Compound & Space group & Method & Remark & Result & measured \\
\hline
ScVO4 & Cmcm & HSE06 & - & calculated least direct gap 4.65 eV & ScVO4 (I41/amd): optical gap = 3.49 eV (77 K, lowest band of the luminescence excitation spectrum) \\
triclinic NbSb$_{3}$O$_{8}$ & P-1 & r2SCAN & - & calculated least direct gap 2.46 eV & - \\
monoclinic Cd$_{4}$(SH)S$_{3}$Cl & P2$_{1}$/m & HSE06+D3 & - & calculated least direct gap 2.64 eV; calculated band gap with spin-orbit coupling 2.63 eV; density 4.38 g/cm³; energy above competing phases 28 meV/atom & - \\
hexagonal SrIn$_{2}$As$_{2}$ & P6$_{3}$/mmc & HSE06 & - & calculated least direct gap 0.20 eV; calculated band gap with spin-orbit coupling 0.18 eV; density 5.45 g/cm³; energy above competing phases -51 meV/atom & - \\
trigonal Sr$_{3}$Te$_{2}$S & P-3m1 & HSE06 & - & calculated least direct gap 3.13 eV; calculated band gap with spin-orbit coupling 2.12 eV & - \\
cubic SmPaO$_{4}$ & Fd-3m & HSE06 & 4f levels left out & calculated least direct gap 4.51 eV & - \\
tetragonal Ba$_{3}$O$_{2}$(O$_{2}$) & I4/mmm & HSE06 & - & calculated least direct gap 3.05 eV; calculated band gap with spin-orbit coupling 2.68 eV & - \\
monoclinic Lu$_{2}$Te$_{3}$ & C2/m & HSE06 & - & calculated least direct gap 1.94 eV; calculated band gap with spin-orbit coupling 0.99 eV & - \\
monoclinic Sr$_{2}$Ca(BO$_{3}$)$_{2}$ & C2/m & HSE06 & - & calculated least direct gap 5.66 eV; density 3.99 g/cm³; energy above competing phases 10 meV/atom & - \\
hexagonal LiReN$_{2}$ & P6$_{3}$/mmc & HSE06 & - & calculated least direct gap 2.92 eV; calculated band gap with spin-orbit coupling 0.78 eV & - \\
triclinic Bi$_{3}$VO$_{7}$ & P-1 & HSE06 & - & calculated least direct gap 3.84 eV; calculated band gap with spin-orbit coupling 3.62 eV & - \\
SrSi2-type BaSi$_{2}$ & - & HSE06 & - & calculated least direct gap 0.37 eV & BaSi2 (Pnma): smallest direct gap = 1.39 eV (film, 500 nm, 295 K, direct absorption edge from photocurrent spectrum) \\
La2MgSnO6 & R-3 & HSE06 & - & calculated least direct gap 6.09 eV & - \\
rhombohedral Cs$_{2}$Rb$_{6}$K$_{6}$Si$_{4}$Te$_{3}$F$_{24}$ & R-3m & HSE06 & - & calculated least direct gap 3.12 eV; calculated band gap with spin-orbit coupling 2.86 eV & - \\
orthorhombic BaHoCuS$_{3}$ & Cmcm & HSE06 & 4f levels left out & calculated least direct gap 2.38 eV; calculated band gap with spin-orbit coupling 2.11 eV & - \\
Ca$_{3}$Lu$_{2}$Ge$_{3}$O$_{12}$ garnet & - & HSE06 & - & calculated least direct gap 5.16 eV & - \\
monoclinic CuSi$_{2}$P$_{3}$ & Cc & HSE06 & - & calculated least direct gap 0.98 eV; density 3.28 g/cm³ & - \\
rhombohedral (H$_{3}$O)HgF$_{3}$ & R-3 & HSE06 & - & calculated least direct gap 4.52 eV; calculated band gap with spin-orbit coupling 4.18 eV & - \\
orthorhombic RbCu$_{2}$PaS$_{4}$ & Ama2 & HSE06 & - & calculated least direct gap 1.69 eV & - \\
orthorhombic Zn$_{3}$As$_{2}$O$_{6}$ & Pbam & PBEsol & - & calculated least direct gap 3.51 eV; calculated band gap with spin-orbit coupling 3.51 eV & - \\
NaSr4SiS4 & Ccce & HSE06 & - & calculated least direct gap 1.75 eV; calculated band gap with spin-orbit coupling 1.52 eV & - \\
hexagonal MgInAlAs$_{2}$Te & P6$_{3}$mc & r2SCAN+rVV10 & - & calculated least direct gap 1.46 eV & - \\
monoclinic K$_{3}$Gd$_{3}$O$_{5}$NH & C2/m & HSE06 & - & calculated least direct gap 4.13 eV; calculated band gap with spin-orbit coupling 4.09 eV; density 5.50 g/cm³; energy above competing phases 33 meV/atom & - \\
LiGaSe2 & I-42d & HSE06 & - & calculated least direct gap 3.24 eV & band gap = 3.3 eV (powder, diffuse reflectance) \\
Li2Mo3Te4 & R3 & HSE06 & - & calculated least direct gap 1.61 eV; calculated band gap with spin-orbit coupling 1.51 eV & - \\
hexagonal CsSb$_{4}$O$_{6}$I & P6/mmm & HSE06 & - & calculated least direct gap 3.78 eV; calculated band gap with spin-orbit coupling 3.24 eV & - \\
AgAuSc2O4 & Pmmn & HSE06 & - & calculated least direct gap 3.40 eV; calculated band gap with spin-orbit coupling 3.03 eV & - \\
orthorhombic LaY$_{3}$Hf$_{2}$Ta$_{2}$N$_{10}$ & Amm2 & r2SCAN & - & calculated least direct gap 0.54 eV & - \\
Cd(NH3)F2 & R3m & r2SCAN & - & calculated least direct gap 3.80 eV & - \\
spinel HgAl$_{2}$S$_{4}$ & - & HSE06 & - & calculated least direct gap 2.37 eV; calculated band gap with spin-orbit coupling 2.34 eV & - \\
Ga3IO8 & P-421m & HSE06 & - & calculated least direct gap 1.53 eV; calculated band gap with spin-orbit coupling 1.54 eV & - \\
trigonal Ni$_{4}$Re$_{2}$O$_{11}$ & P321 & r2SCAN+U+rVV10 & - & calculated least direct gap 1.84 eV; calculated band gap with spin-orbit coupling 1.69 eV & - \\